Computed values

Ca3Hg3As2P (P-6) | PBEsol+D3(BJ) (remark: doubtful: it includes the strain energy of another functional's geometry) | ΔHf -0.65 eV atom⁻¹
Zr3Mo2N5 (R-3m), -1% biaxial strain in the (0001) plane | PET-MAD-S 1.6 (machine-learned potential) | volume per atom 11.2 Å^3/atom
ordered In0.75Ga0.25S (Pm) | DFT (LDA) | me* 0.14 mₑ
Zr5C2N3 (R-3m), +1.5% shear deformation between [11-20] and [1-100] | DFT-PBEsol | D(E) averaged from about 0.2 eV below to about 0.2 eV above EF 0.236 states/eV per atom | energy difference ΔE with respect to the unstrained lattice 1.470 meV atom⁻¹ | shear stress τ 2.570 GPa
SnSi2O6 (C2), using the GeSi2O6 cell parameters | vdW-DF-C09 | calculated electronic band gap 2.81 eV
ordered In0.5Ga1.5O3 (R3), +0.75% axial strain in the [0001] direction | DFT (LDA) | calculated electronic band gap 2.10 eV; vs observed: In0.5Ga1.5O3 (alloy, monoclinic beta-Ga2O3 type (dominant), C2/m): band gap 4.55 eV (film)
tetragonal WSi2, -1% axial strain in the [100] direction | DFT-PBEsol | calculated electronic band gap 0.00 eV; vs observed: WSi2 (hexagonal, P6222): band gap 0.4 eV (film, thermal gap from intrinsic region above 800 K, metastable phase, sheet resistivity vs temperature)
CrMn2PO7 (Cm) | PBE+U | net magnetization 1.00 μB per atom
TiNbRu2 (Fm-3m), at 5 gigapascals | DFT-PBE (remark: doubtful) | D(E) averaged from about 0.2 eV below to about 0.2 eV above EF 0.866 states/eV per atom
ordered Sn0.5Si2.5N4 (R-3m) | GFN1-xTB (tight binding) | bulk modulus K 230 GPa
La2GaAlS6 (P4/mmm) | DFT-PBEsol | volume per atom 20.1 Å^3/atom
PtNiSi2 (Pmn2_1), +3% uniaxial deformation along [010], cell otherwise fixed | CHGNet 0.3.0 (machine-learned potential) | energy difference ΔE with respect to the unstrained lattice 7.619 meV atom⁻¹ | stress along the uniaxial loading direction (positive for tension) 5.755 GPa
Sr5V2Mn3O15 (P1) | PBE+U | a-axis lattice constant 5.557 angstrom | b lattice parameter 5.600 angstrom | lattice constant c 12.25 angstrom
In5AlSb6 (Cm), +1.5% axial strain in the [010] direction | DFT-PBE | energy difference ΔE with respect to the unstrained lattice 0.986 meV atom⁻¹ | stress along the uniaxial loading direction (positive for tension) 0.674 GPa
InAl (R-3m) | SevenNet-l3i5 (machine-learned potential) | volume per atom 21.8 Å^3/atom
zincblende InAs (F-43m), biaxially strained by -2% in the (001) plane | GFN1-xTB (tight binding) | energy difference ΔE with respect to the unstrained lattice 3.107 meV atom⁻¹ | mean in-plane stress σ∥ (positive = tensile) -0.906 GPa